PBEsol run on monoclinic Mg3Zn2HgO6 (C2) finished: bulk modulus = 122 GPa
PBE+D3(BJ) run on monoclinic HfTaS2Se2 (Pm), 2D slab, 1 ML finished: mean distance to the nearest neighbour = 2.532 Å, height between the outermost atoms = 3.156 Å, lattice constant a = 3.517 Å, lattice constant b = 6.119 Å
PET-OMAD-S (machine-learned potential) run on 4H-SiC, neutral point defect C_Si (site 1 of 2), supercell size: 32 atoms, chemical potential limit: C-rich finished: formation energy = 3.26 eV
HSE06@PBE run on (110)-oriented ZnTe surface, 6.6 Å thick film finished: theoretical band gap = 2.36 eV [measured: bulk ZnTe (F-43m): band gap 2.26 eV (bulk)]
PBEsol run on HfZrO4 (Pmmn), (010) surface, 5.4 Å film finished: ionization potential = 4.69 eV
PBEsol run on (110)-oriented tetragonal FeCo2Ni surface (P4/mmm), 5.2 Å thick film finished: surface energy = 2.83 J/m2
PBEsol run on (110)-oriented orthorhombic Mn2AuAl surface (Pmmm), 6.7 Å thick film finished: surface energy = 1.52 J/m2
PBEsol run on (111)-oriented L12 Pd3Fe surface, 8.8 Å thick film finished: largest spin moment on one atom = 3.264 μB
PBE run on trigonal PdAgCuIn (P3m1) finished: density of states within about 0.2 eV of the Fermi level = 0.343 states/eV per atom, mean Fermi velocity = 8.322 10⁵ m/s, shear modulus (Hill average) = 28.03 GPa, Young's modulus (Hill average) = 76.68 GPa, elastic constant C11 = 112.9 GPa, elastic constant C12 = 77.27 GPa
LDA run on orthorhombic Pb4S2TeSe (Fmm2) (remark: doubtful: it includes the strain energy of another functional's geometry) finished: energy of mixing from Pb2STe and Pb2SSe in the Pmm2 structure = 8.426 meV/atom
PBEsol run on (11-20)-oriented rhombohedral ordered InP0.5Sb0.5 surface (R3m), 4.4 Å thick film finished: mean distance to the nearest neighbour = 2.570 Å, distance between the film's outermost nuclei = 3.163 Å, shortest distance between two atoms = 2.491 Å
HSE06 run on 2H graphite (C), 2D slab, 1 ML (remark: doubtful) finished: work function = 4.31 eV [measured: C (graphene monolayer on H-terminated SiC, P63/mmc): work function 4.79 eV (monolayer, film, frequency-modulated Kelvin probe force microscopy)]
r2SCAN+D4 run on CsCl, slab cut parallel to the (110) plane, slab thickness of about 14 Å finished: ionization potential = 5.67 eV
PBEsol run on MoReS4, 2D slab finished: density of states within about 0.4 eV of the Fermi level = 0.415 states/eV per atom
PW91 run on Ti3NbSi4 (Pmmm) finished: density of states within about 0.4 eV of the Fermi level = 0.598 states/eV per atom
PBEsol run on monoclinic InAl4GaN6 (Cm) finished: density = 4.586 g/cm³, mean distance to the nearest neighbour = 1.911 Å, lattice constant a = 16.63 Å, lattice constant b = 3.180 Å, lattice constant c = 5.156 Å, β of the conventional cell = 90.22 °